Formula  Space group  System  Method  Remark  Volume [Å³ per atom]  lab value
Hf3Zr3Ru4Ir2  P4/mmm  1 + 1 superlattice  HSE06  -  17  -
YLiMg$_{2}$  #123  1 + 1 superlattice  HSE06  -  24  -
RuCo$_{3}$NbTa  #13  2 + 2 superlattice  PBEsol  -  13  -
YLuGe2  Pmma  1 + 1 superlattice  HSE06  -  22  -
YSiGe  #13  2 + 2 superlattice  HSE12s  -  20  -
gamma-titanium aluminide  #123  -  BEEF-vdW  -  16  -
AgPtCu2  P2/m  1 + 1 superlattice  EAM (force field)  -  14  -
Mn$_{2}$PdCo  #166  -  HSE06  doubtful  15  -
GaYGe$_{2}$  #123  -  r2SCAN  -  20  -
HfCrN$_{2}$  #141  -  LDA  -  10  -
ZnHg2TeSe2  Cmc21  -  Stillinger-Weber (force field)  -  28  -
SrRhO  P42/mmc  -  PBEsol  -  18  -
NbMoAs2  Imm2  1 + 1 superlattice  PBEsol  -  16  -
ordered RhAl$_{0.5}$In$_{0.5}$  #164  3 + 3 superlattice  MACE-MPA-0 (machine-learned potential)  -  15  -
VNbC$_{2}$  #59  2 + 2 superlattice  HISS  -  10  -
IrNbSi  #216  -  PET-OMat-S (machine-learned potential)  -  18  IrNbSi (Pnma): volume 14.76 Å³/atom (diffraction)